{"formula": "WMoO6", "sg": "Amm2", "case": "+1.5% uniaxial strain along [010]", "xc": "PET-OMat-S (machine-learned potential)", "volume [Å³/atom]": 14.5}
{"formula": "TeSe", "sg": "P3221", "case": "+0.8% biaxial strain in the (0001) plane", "xc": "PET-OMat-S+D3(BJ) (machine-learned potential)", "volume [Å³/atom]": 28.5}
{"formula": "HgCdSeTe", "sg": "Pmm2", "xc": "r²SCAN", "volume [Å³/atom]": 32.3}
{"formula": "Li4BiH4", "sg": "I4/m", "xc": "PET-OMat-S (machine-learned potential)", "remark": "doubtful: it relaxed to a cell whose proportions differ from the given one's by over 8%", "volume [Å³/atom]": 11.2}
{"formula": "MgCdSeTe", "sg": "Pmm2", "xc": "r²SCAN", "volume [Å³/atom]": 30.8}
{"formula": "Cd2Mn2SeTe3", "sg": "Cm", "case": "+1.5% biaxial strain in the (001) plane", "xc": "GGA-PBEsol", "volume [Å³/atom]": 30.8}
{"formula": "NdMn2Si2", "sg": "I4/mmm", "case": "-2% uniaxial strain along [001]", "xc": "GGA-PBEsol", "volume [Å³/atom]": 15.6, "observed": "unstrained NdMn2Si2 (I4/mmm): volume 16.99 Å³/atom (diffraction)"}
{"formula": "GeSi3C3Sn", "sg": "Cm", "case": "+1.5% biaxial strain in the (001) plane", "xc": "GGA-PBEsol", "volume [Å³/atom]": 14.2}
{"formula": "Ba2SrO3", "sg": "P-3m1", "case": "at 1 GPa", "xc": "GGA-PBE", "volume [Å³/atom]": 20.3}
{"formula": "AuScCl4", "sg": "C2/m", "case": "at 3 GPa", "xc": "PBE+D3(BJ)", "volume [Å³/atom]": 22.3}
{"formula": "β′-MgAg", "xc": "r²SCAN", "volume [Å³/atom]": 18.0, "observed": "volume 18.00 Å³/atom (diffraction)"}
{"formula": "NiPtF6", "sg": "R-3", "case": "+0.75% biaxial strain in the (0001) plane", "xc": "LDA", "volume [Å³/atom]": 11.1, "observed": "unstrained NiPtF6 (R-3): volume 12.00 Å³/atom (diffraction)"}
{"formula": "SnMgSe2", "sg": "R-3m", "xc": "GGA-PBEsol", "volume [Å³/atom]": 23.6}
{"formula": "Ba2PbSn3O9", "sg": "P4/mmm", "xc": "PET-MAD-S 1.6 (machine-learned potential)", "volume [Å³/atom]": 13.9}
{"formula": "EuPd2Sn2", "sg": "P4/nmm", "case": "-1.5% biaxial strain in the (100) plane", "xc": "PET-OMat-S (machine-learned potential)", "volume [Å³/atom]": 23.1}
{"formula": "InGaPAs", "sg": "I212121", "case": "-1.5% uniaxial strain along [010]", "xc": "GGA-PBE", "volume [Å³/atom]": 25.2}
{"formula": "CuIn4GaS8", "sg": "F-43m", "case": "-2% biaxial strain in the (111) plane", "xc": "LDA", "volume [Å³/atom]": 20.0}
{"formula": "Ge3Si3N8", "sg": "P-6", "case": "-1% uniaxial strain along [0001]", "xc": "PET-OMat-S (machine-learned potential)", "volume [Å³/atom]": 11.5}
{"formula": "wurtzite GaSb", "case": "at 4 GPa", "xc": "PET-MAD-S 1.6 (machine-learned potential)", "volume [Å³/atom]": 27.0}
{"formula": "NbReS2Se2", "sg": "P-6m2", "xc": "r2SCAN+D3(BJ)", "volume [Å³/atom]": 19.9}
{"formula": "24R-SiC", "sg": "R3m", "case": "-1% biaxial strain in the (0001) plane", "xc": "PET-OMat-S (machine-learned potential)", "volume [Å³/atom]": 10.3, "observed": "unstrained SiC (24-layer polytype, R3m): volume 10.37 Å³/atom (diffraction)"}
{"formula": "Hf5ZrCN5", "sg": "Cm", "case": "-1.6% uniaxial strain along [001]", "xc": "GGA-PBEsol", "volume [Å³/atom]": 11.5}
{"formula": "InGaBi2", "sg": "P3m1", "xc": "r²SCAN", "volume [Å³/atom]": 35.4}
{"formula": "InGa2AlAs4", "sg": "Pm", "xc": "PBE+D3", "volume [Å³/atom]": 24.6}
{"formula": "HfAu2", "sg": "I4/mmm", "case": "at 2 GPa", "xc": "r²SCAN", "volume [Å³/atom]": 18.1}
{"formula": "Hf2ZrO6", "sg": "I4/mmm", "xc": "SevenNet-l3i5 (machine-learned potential)", "volume [Å³/atom]": 11.1}
{"formula": "Sb2CuSn", "sg": "Fm-3m", "xc": "MACE-MPA-0 (machine-learned potential)", "volume [Å³/atom]": 23.9}
{"formula": "In2PAs", "sg": "R3m", "xc": "GFN1-xTB (tight binding)", "volume [Å³/atom]": 27.2}
{"formula": "ScSbSe3", "sg": "R3m", "case": "at 8 GPa", "xc": "LDA", "volume [Å³/atom]": 20.9}
{"formula": "NaZn2Ge2", "sg": "I4/mmm", "case": "+2% uniaxial strain along [001]", "xc": "MACE-MPA-0 (machine-learned potential)", "volume [Å³/atom]": 20.0}
{"formula": "FeGa13", "sg": "C2/m", "xc": "GGA-PBEsol", "volume [Å³/atom]": 17.0}
{"formula": "SnGeO2", "sg": "P4/nmm", "case": "+1.6% biaxial strain in the (001) plane", "xc": "rev-vdW-DF2", "volume [Å³/atom]": 16.4}